Within HISS, orthorhombic Co6Ge2SiZn3 in Cmmm, #65 is found to have an atomic volume of 11 Å^3/atom. Within PET-OMat-S (machine-learned potential), tetragonal AuCuZr2 in I4/mmm, #139 (remark: doubtful: it relaxed to a cell whose proportions differ from the given one's by over 8%) is found to have an atomic volume of 19 Å^3/atom. Within LDA, rhombohedral As2SSe2 in R-3m, #166 ((0001) in-plane biaxial strain of -0.75%) is found to have an atomic volume of 21 Å^3/atom. Within PET-OMat-S (machine-learned potential), BaMg2Zn2 in Cmmm is found to have an atomic volume of 27 Å^3/atom. Within LDA, cubic AuNi4Ti in F-43m, #216 is found to have an atomic volume of 12 Å^3/atom. monoclinic LuPd in P2_1/m, #11 was studied in MACE-MPA-0 (machine-learned potential), where its atomic volume equals 22 Å^3/atom. Experiment gives LuPd (Pm-3m) a volume of 19.91 Å³/atom (diffraction). orthorhombic Al2InNP2 in Imm2, #44 (at a pressure of 8 GPa) was studied in PBEsol, where its atomic volume equals 17 Å^3/atom. hexagonal AlMgZn in P-62m, #189 was studied in PET-OMAD-S (machine-learned potential), where its atomic volume equals 17 Å^3/atom. Within HSE06, tetragonal Cu2Pd in I4/mmm, #139 is found to have an atomic volume of 13 Å^3/atom. Within HSE06, CaF2-type FeSi2 ((001) in-plane biaxial strain of +3.6%) is found to have an atomic volume of 13 Å^3/atom. Measurements on unstrained FeSi2 (P4/mmm) find a volume of 12.88 Å³/atom (diffraction). Within PET-MAD-S 1.6 (machine-learned potential), rhombohedral C2InKO6 in R-3, #148 ((0001) in-plane biaxial strain of -0.8%) is found to have an atomic volume of 13 Å^3/atom. Within MACE-MPA-0 (machine-learned potential), triclinic AlInO8Os2 in P-1, #2 is found to have an atomic volume of 11 Å^3/atom. Within BEEF-vdW, hexagonal Ag4Al2HfTi in P-6m2, #187 is found to have an atomic volume of 18 Å^3/atom. Within r2SCAN, monoclinic HfIr6Sc3Zr2 in C2/m, #12 is found to have an atomic volume of 17 Å^3/atom. orthorhombic Cu3HfS2Se2 in Cmm2, #35 was studied in PBEsol, where its atomic volume equals 21 Å^3/atom. Within HSE06+D3(BJ), AuAlSSe in Pm is found to have an atomic volume of 22 Å^3/atom. Within PET-MAD-S 1.6 (machine-learned potential), orthorhombic CsF3Na2 in Immm, #71 is found to have an atomic volume of 17 Å^3/atom. Within r2SCAN, Ti3Ta3C2N4 in P3m1 is found to have an atomic volume of 10 Å^3/atom. monoclinic NbNi in P2_1/m, #11 was studied in PBEsol, where its atomic volume equals 14 Å^3/atom. Within PET-OMat-S (machine-learned potential), ZrMoV4 in F-43m is found to have an atomic volume of 15 Å^3/atom. Within SevenNet-0 (machine-learned potential), cubic B3InN4 in P-43m, #215 is found to have an atomic volume of 8 Å^3/atom. rhombohedral Ga4HgP4Te in R3m, #160 was studied in GAM, where its atomic volume equals 24 Å^3/atom. orthorhombic As2PdRb2 in Cmcm, #63 was studied in MACE-MPA-0 (machine-learned potential), where its atomic volume equals 32 Å^3/atom. tetragonal CaLiMg in I4mm, #107 was studied in PBEsol, where its atomic volume equals 27 Å^3/atom. rhombohedral C5Mo2Si3 in R3m, #160 (uniaxially strained by -0.5% along [0001]) was studied in SevenNet-l3i5 (machine-learned potential), where its atomic volume equals 11 Å^3/atom. tetragonal AgCu2Pt in I-4m2, #119 was studied in r2SCAN, where its atomic volume equals 14 Å^3/atom. A15 AlMo3 in Pm-3n, #223 was studied in r2SCAN, where its atomic volume equals 15 Å^3/atom. Within HSE06, monoclinic Mg2O4Sn in C2/m, #12 is found to have an atomic volume of 13 Å^3/atom. trigonal BaMn2P2 in P-3m1, #164 was studied in HSE06 (remark: doubtful: it relaxed to a cell whose proportions differ from the given one's by over 8%), where its atomic volume equals 24 Å^3/atom. Experimentally, BaMn2P2 (I4/mmm) has a volume of 21.29 Å³/atom (diffraction). Within PET-OMat-S (machine-learned potential), Hg4Cu in I4/mmm is found to have an atomic volume of 23 Å^3/atom. Within OFR2, orthorhombic AlAs4B2Ga in Amm2, #38 is found to have an atomic volume of 18 Å^3/atom. H4MgCdO4 in P1 was studied in PBEsol, where its atomic volume equals 9 Å^3/atom.